Calculated properties

Formula  Symmetry  Case  Functional  Remark  Result  expt.
beta-stannous sulfide  -  Mg at an interstitial site  the study of a defect (r²SCAN+rVV10, against HSE06's band edges)  -  defect formation enthalpy at mid-gap E_F under the growth conditions most favourable to the defect 1.95 eV; ΔE_f of the interstitial (E_F at mid-gap, μ of the pure element) -0.45 eV  -
Lu2NiAg  P4/mmm, No. 123  -  r2SCAN  -  ρ_calc 10.78 g/cm3; formation energy ΔE_cp relative to the most competing phases 20 meV atom⁻¹; atomization energy per atom 4.38 eV atom⁻¹; density of states at the Fermi energy 0.63 per eV per atom  -
dilithium tungstate-IV  -  -  G0W0@r²SCAN  -  computed difference between the direct and fundamental G0W0 band gaps without excitonic effects 0.12 eV  -
Al2SnO4  Ama2, No. 40  -  HSE06  -  computed E_gap 4.67 eV  -
TaSb3O8  Pc  -  r2SCAN  -  G 70 GPa; elastic modulus 167 GPa  -
ScTi2Co3  P4/mmm, No. 123  -  r²SCAN+rVV10  -  atomic volume 13.9 A^3/atom  -
η-W3Fe3C  -  (1 1 1) surface plane  r2SCAN  on the W side of (111), next to W  H2 dissociation barrier relative to the adsorbed molecule at the r2SCAN level 0.06 eV; transition-state (TS) energy for H2 splitting at the r2SCAN level -0.44 eV  -
Bi2GeTe4  R-3m  -  optB88-vdW  -  atomic volume 33.3 A^3/atom  volume = 29.61 Å³/atom (diffraction)
Li2GeTeO6  R3, No. 146  -  HSE06  -  computed E_gap 5.41 eV  band gap = 4.65 eV (powder, diffuse reflectance)
strontium gallium sulfide  Cccm, No. 66  -  r²SCAN+rVV10  -  G 26 GPa; elastic modulus 65 GPa  -
PbGe2I6  R-3, No. 148  -  r²SCAN+rVV10  -  G 9 GPa; elastic modulus 23 GPa  -
CuCd2GaTe4  I-42m, No. 121  -  r²SCAN+rVV10  -  m_h* along the heaviest direction 0.62 m₀; splitting between the top two valence bands at the VBM 0.00 eV; minimum splitting between the top two valence bands near the VBM 0.00 eV; magnitude of the exchange splitting of the valence band edge 0.00 eV  -